[HSE] wolframite-type InVO4 [P2/c]: calculated E_gap = 3.0 eV
[r²SCAN] ordered Cd0.5Zn0.5O [#33]: cell volume per atom = 14 A^3/atom
[r²SCAN] CaB2O4 [Pbcn], (001) surface: ionisation energy = 6.5 eV
[r²SCAN] Co3Ni2Pd [#12]: magnetic moment = 1.2 Bohr magnetons per atom
[r²SCAN+rVV10] Heusler LiIrGa2: bulk modulus = 147 GPa
[r²SCAN] AgInGeS4 (010) [#62] (remark: perhaps lowered by a distortion): surface energy γ = 0.3 J/m²
[r²SCAN+rVV10] RbPt2IrSe6 [P63/mcm]: magnetic moment = 0.0 Bohr magnetons per atom
[r²SCAN] Mn3Ni2Si [#227]: calculated E_gap = 0.0 eV
[r²SCAN+rVV10] Mg4As2O (010) [#62]: surface energy γ = 1.1 J/m²
[r²SCAN] Pb4Al2O7 [#147]: separation ΔE between the top valence band and the next lower band at the hole band edge = 0.87 eV
[r²SCAN] Ti2RuBi [P4/nmm]: formation energy per atom = -0.3 eV per atom
[r²SCAN] Zn3N2 (zinc nitride) [#164]: area fraction of the dominant facet family in the Wulff shape = 64 %, particle elongation (Gibbs–Wulff construction) = 1
[r²SCAN] HfCu2 (103) [#139]: surface energy γ = 2.0 J/m²
[r²SCAN] V8O15 [P-1]: formation energy per atom = -2.7 eV per atom; vs measured: formation enthalpy -5490 kJ/mol (powder, 298.15 K, combustion calorimetry)
[r²SCAN] K3Pd8Hg [#166]: theoretical density = 8.08 g/cm3, E_coh per atom = 3.05 eV per atom, total DOS at the Fermi energy = 0.745 per eV per atom
[r²SCAN+rVV10] HgZn11Ga4S16Cl4 [P-4]: shear modulus G = 22 GPa, Young's modulus E = 56 GPa
[BEEF-vdW, on RPBE's structures] B2 RuAl [Pm-3m], (110) surface: BEEF-vdW hydrogen adsorption energy E_ads = -0.49 eV
[r²SCAN] Hf3Mo2Si3 [#193]: magnetic moment = 0.0 Bohr magnetons per atom
[r²SCAN] Ba3Sr9Bi4Br12 [R-3m], (10-11) surface: surface energy γ = 0.5 J/m²
[r²SCAN] Ra2ZnTeO6 [P-3m1]: theoretical density = 8.45 g/cm3, energy relative to competing phases = 9 meV atom⁻¹, E_coh per atom = 4.50 eV per atom
[r²SCAN+U+rVV10] NaNi2AlO6 (001) [#10], spin-restricted: surface energy γ = 0.3 J/m²
[r²SCAN] Sc4O4N [#166]: bulk modulus = 177 GPa
[r²SCAN] YSc2O4 [Cmcm]: shear modulus G = 102 GPa, Young's modulus E = 257 GPa
[HSE] ordered Lu6Zr5Ge0.5Si0.5O21 [#1]: calculated E_gap = 5.6 eV
[r²SCAN] ZnSc2Se4 [#186]: shear modulus G = 31 GPa, Young's modulus E = 81 GPa
[r²SCAN] KPbBiTeO6 [P1]: formation energy per atom = -1.4 eV per atom
[r²SCAN] KBa7Hf4Ta4O24 [#215]: shear modulus G = 103 GPa, Young's modulus E = 260 GPa
[r²SCAN] ScH2Br (0001) [#166]: surface energy γ = 0.0 J/m²
[r²SCAN+U] BaNiP2O7 (barium nickel pyrophosphate) [#2]: maximum atomic magnetic moment μ_max = 1.71 μ_B, net magnetization = 0.00 T, magnetic energy difference ΔE = E_other − EFM (lowest-energy other order) = -2 meV per magnetic atom
[r²SCAN+rVV10] PbInCl3 [#62]: bulk modulus = 21 GPa
[r²SCAN] Mn2Pd5In [#55]: formation energy per atom = -0.5 eV per atom
[r²SCAN] Ti2AlB6 [P6/mmm]: theoretical density = 4.11 g/cm3, energy relative to competing phases = 35 meV atom⁻¹, E_coh per atom = 6.28 eV per atom, total DOS at the Fermi energy = 0.19 per eV per atom